PBE+D3(BJ) run on RuIrBr6 (P-31m), Te substituting for Br, 1 in 18 finished: DOS near EF (about ±0.4 eV) = 0.470 states/eV per atom
r2SCAN+D4 run on InSbSe3 (R3m), sheet, 2 layers (remark: doubtful) finished: me* = 0.19 m₀
HSE06@PBE run on Zn₂HgTe₃(112̄0) surface (P3m1), 6.6 Å thick finished: computed band gap = 2.1 eV
GLLB-SC run on MoW₂S₃Se₃ (Cm) finished: computed band gap = 1.3 eV
HSE06@PBE run on wurtzite MgS (P63mc), As substituting for S, 6.25% As finished: computed maximum gap around the Fermi energy = 2.221 eV, computed E_LUMO − E_HOMO = 1.243 eV, M_tot per cell = 1 μ_B, max. atomic spin moment ms = 0.251 μ_B
LDA run on NiCoFe₂ (Imm2) finished: net magnetic moment μ = 1.7 μ_B/atom
WC run on ordered Hf₀.₅Ti₀.₅Si₂ (P2₁/m) finished: DOS near EF (about ±0.4 eV) = 0.263 states/eV per atom
PBEsol run on GeBi₂Te₄, neutral bismuth antisite on the tellurium site (next to 3 Ge) in a sheet, supercell of 28 atoms at an in-plane biaxial strain of +1% (remark: doubtful) finished: M_tot per cell = 0.323 μ_B, max. atomic spin moment ms = 0.030 μ_B
PBE+D3(BJ) run on ordered Ti₀.₂₅Zr₀.₇₅S₀.₂₅Se₁.₇₅ (P3m1), neutral selenium vacancy defect (site 1 of 7), pure-element reservoirs, 36-atom supercell finished: formation enthalpy = 3.1 eV
rSCAN run on sylvite (KCl), (110) slab, 11.0 Å thick finished: E_vac − E_CBM = 1.0 eV [experiment: KCl (Fm-3m): electron affinity = 0.4 eV]
PW91 run on Ga₂InN₃ (Cm), lead substitutional on indium (site 1 of 2), 1 out of 4 (remark: doubtful: it includes the strain energy of another functional's geometry) finished: substitutional energy = 2.2 eV
r2SCAN run on WBaO₄(110) surface (I4₁/amd), 8.5 Å thick finished: average nearest-neighbor distance = 1.935 angstrom, slab thickness between the outermost nuclei = 7.665 angstrom, min. internuclear distance = 1.777 angstrom
PBE+D3(BJ) run on SiC (I4/mmm), biaxially strained by +2% in the (001) plane (remark: doubtful) finished: DOS near EF (about ±0.4 eV) = 0.125 states/eV per atom
PBEsol run on Si₂CN₄ (Aea2) finished: length of lattice vector a = 5.502 angstrom, b-axis lattice constant = 13.98 angstrom, lattice constant c = 4.866 angstrom, crystallographic density Dx = 2.204 g/cm³, average nearest-neighbor distance = 1.496 angstrom, min. internuclear distance = 1.210 angstrom [experiment: a = 5.44, b = 13.58, c = 4.81 Å (powder, diffraction, on the paper's own axes)]
PBE run on cubic perovskite MnKF₃, aluminum substitutional on manganese, 1 out of 8 (remark: doubtful: the moment doesn't fit the electron count, so bands are partly filled on this k-mesh) finished: M_tot per cell = 4.522 μ_B, max. atomic spin moment ms = 4.474 μ_B
PBE run on Li2BiNbO6 (C2/m) finished: me* = 0.67 m₀
r2SCAN run on Ta3Ge5Si (C2), (001) surface, 6.8 Å film finished: DOS near EF (about ±0.2 eV) = 0.587 states/eV per atom
PBE+D3(BJ) run on ordered Ta₀.₅Nb₀.₅SSe (C2/m), two-dimensional structure, 1L nanosheet finished: WF = 5.0 eV
PBE run on Al₂Ga₃InN₆ (P3m1), carbon substitutional on nitrogen (next to 4 Al), 1 out of 18 finished: M_tot per cell = 0.989 μ_B, max. atomic spin moment ms = 0.261 μ_B
r2SCAN run on Si5GeN8 (Pm) finished: length of lattice vector a = 7.659 angstrom, b-axis lattice constant = 2.934 angstrom, lattice constant c = 7.684 angstrom, lattice parameter β (conventional cell) = 119.8 deg
PBE+D3(BJ) run on NdLaTe6 (Amm2) finished: average volume per atom = 31 Å³ per atom
PBE+D3 run on Cd₂SbPS₆ (Cm), two-dimensional structure, 2 monolayers (remark: doubtful) finished: VBM depth below vacuum = 6.0 eV
PET-OMAD-S (machine-learned potential) run on CuZrSi₂ (P4/nmm), neutral copper vacancy defect, pure-element reservoirs, 32-atom supercell finished: formation enthalpy = 1.3 eV
r2SCAN+rVV10 run on MoPI (P6₃mc), two-dimensional structure, 4 monolayers (remark: doubtful) finished: WF = 3.4 eV
r2SCAN run on ZrSrBaGeO₆ (F4̄3m), lanthanum substitutional on barium, 1 out of 4 finished: length of lattice vector a = 8.006 angstrom, mean distance between the dopant and its 12 nearest neighbours = 2.760 angstrom, change in cell volume per atom = -0.370 %
PBEsol run on In₃PAsSb(100) surface (Imm2), 6.5 Å thick finished: VBM depth below vacuum = 4.7 eV
PBE run on Cu₄Zr₃Si₂ (P31m) finished: DOS near EF (about ±0.4 eV) = 0.388 states/eV per atom
GFN1-xTB (tight binding) run on ordered AlAs₀.₇₅P₀.₂₅ (P4̄3m) finished: compression modulus = 69 GPa
PBE run on NaGeN(112̄0) surface (P6₃mc), 9.3 Å thick finished: E_vac − E_CBM = 2.2 eV
PBE+D3(BJ) run on WTaSe₄ (P6̄m2), niobium substitutional on tantalum, 1 out of 4 finished: length of lattice vector a = 3.363 angstrom, lattice constant c = 12.53 angstrom, mean distance between the dopant and its 6 nearest neighbours = 2.586 angstrom, change in cell volume per atom = -0.176 %
PBE run on ordered BiSbSe₀.₅S₁.₅Te, neutral tellurium vacancy defect (next to 2 Bi and 4 Sb) in a sheet, 20-atom supercell (remark: doubtful) finished: M_tot per cell = 0.220 μ_B, max. atomic spin moment ms = 0.046 μ_B
PBE run on In3PAs2 (P3m1), (11-20) surface, 4.3 Å film finished: VBM depth below vacuum = 5.1 eV